Compound; Symmetry; System; lab value; Functional; Remark; Result
CoCuAl4; P4/mmm; -; -; DFT-r2SCAN; -; V/N 15.2 Å^3/atom
GeSb2S4; R-3m; -; -; DFT (LDA); doubtful: it includes the strain energy of another functional's geometry; formation enthalpy -0.16 eV/atom
CoPdSi2; P2_1; -; -; DFT-PBEsol; -; electronic DOS in a window of about ±0.2 eV centered on the Fermi energy 0.445 states/eV per atom
HfTiO4 (hafnium titanate); C2/m; +3% uniaxial strain along [010]; unstrained HfTiO4 (Pbcn): density = 7.21 g/cm³; DFT-PBEsol; -; "cell length a 10.60 angstrom; cell parameter along the b axis 3.994 angstrom; c 7.717 angstrom; theoretical density 6.342 g/cm3; average nearest-neighbor distance 1.965 angstrom; distance from hafnium to the closest atom in its first coordination shell 2.043 angstrom"
YAu2Tl; Fm-3m; -; -; AM05; without LO-TO splitting; highest-frequency Γ mode without LO–TO splitting 142 1/cm
NbZr2TiO8; I-4; -; -; DFT-PBEsol; doubtful; electronic DOS in a window of about ±0.4 eV centered on the Fermi energy 0.376 states/eV per atom
PtCuAl; F-43m; -; -; DFT-PBEsol; -; V/N 15.3 Å^3/atom
Sn5S2Se3; R-3m; -; -; PET-OMat-S (machine-learned potential); -; V/N 26.6 Å^3/atom
Cs2PbSnI6; P4/m; -; CsPb0.5Sn0.5I3 (alloy, Pnma): band gap = 1.34 eV (film, optical absorption); HSE06@PBE; -; computed bandgap 1.25 eV
GeSiO4; Cmmm; on the lattice of HfSiO4; -; HSE06@PBE; -; computed bandgap 2.46 eV
FeGa3; P42/mnm; +2% biaxial strain in the (001) plane; -; DFT-PBE; doubtful; m_e* 1.14 m_0
Al2ScN3; P3m1; -; -; DFT-r2SCAN; -; V/N 11.7 Å^3/atom
TaMo2; I4/mmm; on the lattice of WMo2; -; DFT-PBE; -; computed bandgap 0.00 eV
Ti3C2; R3m; -; -; PET-OMAD-S (machine-learned potential); -; V/N 11.8 Å^3/atom
KNbSe2; P63/mmc; -3% biaxial strain in the (0001) plane, other dimensions held; -; HSE06@PBE; -; computed minimum direct energy gap 1.812 eV
Ga4PN3; P-43m; on the lattice of Al4PN3; -; DFT-PBEsol; -; "average nearest-neighbor distance 1.994 angstrom; mean Ga-site bond distance (CN = 4) 2.021 angstrom"